First-principles data

TM gives HfZr3P2 (I4mm) (same cell size and shape as HfTi3P2) a density of states within about 0.2 eV of the Fermi level of 0.472 states/eV per atom.
BEEF-vdW gives Al5InAs6 (P-31m) ([1-100] axis strained uniaxially by -2%) a volume of 19.6 Å³/atom.
DFT-PBEsol predicts that TiSi (Cmcm) has a bulk modulus of 155 GPa.
DFT (r2SCAN) gives Zr2Pt2GeSn (R3m) (on the lattice of Ti2Pt2GeSn) a static permittivity of 17.9.
r2SCAN+SOC predicts that IrPt3Rh4 (R-3m) (at 1.5 gigapascals) has a volume of 14.3 Å³/atom.
PBEsol+DMFT predicts that Ti2Te (P63/mmc) has a largest lasting moment of a d shell in the paramagnet of 0.150 μB, a largest instantaneous moment of a d shell of 1.671 μB and a mass enhancement of the quasiparticles of 1.230.
PET-OMat-S (machine-learned potential) gives SnSi4Ge2C (Cm) (remark: without LO-TO splitting) a top optical phonon of 687 cm-1.
DFT (LDA) gives AgScZr2 (Pmm2) a density of states within about 0.2 eV of the Fermi level of 1.030 states/eV per atom and a mean Fermi velocity of 2.531 10⁵ m/s.
DFT (LDA) predicts that SrCo2Al9 (P6/mmm) has a density of states within about 0.4 eV of the Fermi level of 0.218 states/eV per atom.
DFT-PBEsol gives SrH4O2BrCl (Cm) a static permittivity of 4.9.
hybrid DFT (HSE06) predicts that Mg3HgTe4 (P-43m) (+3% uniaxial strain along [001]) has a volume of 34.3 Å³/atom.
DFT (r2SCAN) gives La2O2Se (P-3m1) a lowest optical phonon at the zone centre (negative if imaginary) of 102.1 cm⁻¹, a mean lattice thermal conductivity at 300 K of 10.39 W/(m K), a lattice thermal conductivity across the c axis at 300 K of 11.08 W/(m K), a lattice thermal conductivity along the c axis at 300 K of 8.996 W/(m K) and a mean lattice thermal conductivity at 300 K with a single isotope of each element of 10.59 W/(m K).
hybrid DFT (HSE06) predicts that kesterite Cu2ZnSnSe4 (I-4) has a calculated band gap of 0.78 eV. Experiment gives it a band gap of 1.0 eV (tetragonal).
HISS gives BaZnO2 (P3121) a volume of 16.6 Å³/atom. Experimentally, it has a volume of 16.84 Å³/atom (diffraction).
DFT (r2SCAN) gives Sc3Ru2Al (P4/mmm) a volume of 17.4 Å³/atom.
rVV10 predicts that In2TeS (P1) has a volume of 29.9 Å³/atom.
r2SCAN+D3(BJ)-ATM gives InGa2Al3As6 (P3m1) ((0001)-plane biaxial strain: +4.5%) a volume of 25.2 Å³/atom.
TM gives B33 NiTi ((001)-plane biaxial strain: -0.5%) a calculated band gap of 0.00 eV. Experiment gives unstrained NiTi (phase not stated) a band gap of 0 eV (metallic, no gap).
AM05 gives Sc3GaAl3Ge2 (P-62m) a volume of 17.4 Å³/atom.
PET-OMat-S (machine-learned potential) gives WAlO4 (Cmmm) (uniaxial [001] strain of -4.5%, laterally clamped) (remark: doubtful: it relaxed to a cell whose proportions differ from the given one's by over 8%) an energy relative to the unstrained cell of 22.88 meV/atom and a uniaxial stress, positive in tension of -15.54 GPa.
hybrid DFT (HSE06) predicts that ScPdAu4 (C2/m) has a density of states within about 0.2 eV of the Fermi level of 0.344 states/eV per atom.
DFT-PBEsol gives Nb3W2V (P4/mmm) (remark: without LO-TO splitting) a top optical phonon of 256 cm-1.
DFT-PBEsol predicts that Ti4WPd3 (P4/mmm) has a lowest optical phonon at the zone centre (negative if imaginary) of 63.78 cm⁻¹.
DFT-PBEsol predicts that HfTaPt10 (C2/m) has a volume of 15.4 Å³/atom.